Simulation summary

Calculations on Zr₃PbO (space group Cmcm) with r2SCAN yield an enthalpy of formation of -1.26 eV atom⁻¹.

Calculations on chalcopyrite BeSnAs₂ with HSEsol yield a cell volume per atom of 21.6 Å^3/atom.

With DD-r²SCANH with spin-orbit coupling, we obtain for Sr2SiS4 (space group P21) a theoretical energy gap of 4.95 eV. When Sr2SiS4 (monoclinic P21/m) is measured, the band gap is 4.35 eV (powder, diffuse reflectance).

With r2SCAN, we obtain for ScMg₂Sn (space group P4/mmm) a cell volume per atom of 21.7 Å^3/atom.

With HSE06, we obtain for schiavinatoite (NbBO₄) a theoretical energy gap of 4.28 eV.

With r²SCAN with independent particles and r²SCAN0's gap, we obtain for YHfF₇ (space group P2₁) (gap: own, wavelength: 589, thickness: 500) a difference in optical absorption threshold between polarizations of 0.23 eV, an α at λ = 589 nm of 0.00 per μm, a theoretical maximum solar cell efficiency for a film 500 nm thick of 0.0 %, an ion-clamped dielectric constant within the independent-particle approximation (IPA) of 2.07 and a constringence of 114.9.

Calculations on CaIn₂P₂ (space group P6₃/mmc) (temperature: 600, carriers: electrons, doping: 19) with AMSET, without screening, in r²SCAN with spin-orbit coupling yield an n-type carrier mobility at 600 K computed with AMSET of 68 cm²/(V s), an AMSET-predicted Seebeck coefficient α at 600 K for 10¹⁹ cm⁻³ electron doping of -335 uV/K and an AMSET power factor at 600 K and optimal electron doping of 32.7 μW/(cm K²).

With r²SCAN+rVV10, we obtain for PbBi2S4 (space group Pnma) a cell volume per atom of 25.0 Å^3/atom. In the lab, it shows a volume of 25.19 Å³/atom (diffraction).

Calculations on ZnN₄H₈Cl₂ (space group C2/m) with r²SCAN+rVV10 yield an elastic shear modulus of 17 GPa and a Young's modulus of elasticity of 44 GPa.

With r²SCAN+rVV10, we obtain for RhPSe (space group P2₁3) an enthalpy of formation of -0.75 eV atom⁻¹.

Calculations on Sc3CoRu2 (space group Cmmm) with r2SCAN yield a cell volume per atom of 16.1 Å^3/atom.

With r²SCAN, of the electrons alone, at long wavelengths, we obtain for Ba4Nb2O9 (space group P-3c1) a linear birefringence of 0.081 and a refraction index of 1.989.

With r2SCAN, we obtain for SrTiTeO₆ (space group P312) a B_0 of 103 GPa.

With r2SCAN, we obtain for Mg₂Co₃Si (space group P6₃/mmc) an enthalpy of formation of -0.20 eV atom⁻¹.

Calculations on Sc₆O₅ (space group C2/m) with r2SCAN yield a total magnetic moment per atom of 0.00 μ_B/atom.

With r²SCAN+U, we obtain for the (013) surface of CaMnSnO4 (space group Pnma) an E_vac − E_VBM of 4.25 eV.

Calculations on Mn(SeO₃)₂ (space group P2₁/c) (temperature: 300, grain: 50, mass of: O, mass: 32.0) with Boltzmann equation in the hybrid HSE06, with O's mass set to 32 yield a mean relative phonon linewidth at 300 K (BTE, HSE06, one element's mass changed) of 1.11 %, an off-diagonal share of the phonon thermal conductivity at 300 K in an HSE06 BTE calculation with the mass of one atomic species changed of 3.15 %, a four-phonon scattering fraction for heat-carrying phonons at 300 K (BTE, HSE06, one element's mass changed) of 8.1 % and a Λ_50% of κ_L accumulation (300 K, BTE, HSE06, one element's mass changed) of 48.9 nm.

With r2SCAN, we obtain for Ta₃AlB₈ (space group P6/mmm) a B_0 of 265 GPa.

With r2SCAN, we obtain for chalcopyrite AgInSe₂ (space group I4̄2d) a lattice contribution to the thermal conductivity along a at 300 K (Boltzmann transport, r2SCAN functional) of 0.84 W/m-K, a r2SCAN lattice thermal conductivity κ_L in the b direction at 300 K from the phonon Boltzmann equation of 0.84 W/m-K, a phonon thermal conductivity along the c axis at 300 K from r2SCAN Boltzmann transport calculations of 0.85 W/m-K, a Λ_50 at 300 K (phonon BTE, r2SCAN) of 25.5 nm, a κ_L (avg., isotopically pure, 300 K, r2SCAN-BTE) of 0.85 W/m-K and a proportion of heat-carrying phonon scattering due to four-phonon interactions in an r2SCAN BTE calculation at 300 K of 39.7 %. When AgInSe2 (I-42d) is measured, the thermal conductivity is 3 W/(m K) (chalcopyrite, 300 K) and the thermal conductivity is 3 W/(m K) (298 K).

Calculations on the (212̄) surface plane of RhPt₃Bi₈ (space group P2/m) with r²SCAN+rVV10 yield a work function of 4.33 eV.

Calculations on schafarzikite-type NiSb₂O₄ with r²SCAN+U+rVV10 yield a theoretical density of 5.86 g/cm3 and an energy relative to competing phases of -24 meV atom⁻¹.

With r2SCAN, we obtain for ZnScGaO₄ (space group P2/m) a cell volume per atom of 11.3 Å^3/atom.

With HSE06+D3, we obtain for CdZnPb₂As₄ (space group I4̄) a cell volume per atom of 27.0 Å^3/atom.

With rev-vdW-DF2, we obtain for TiSe3 (space group P21/m) a cell volume per atom of 21.3 Å^3/atom.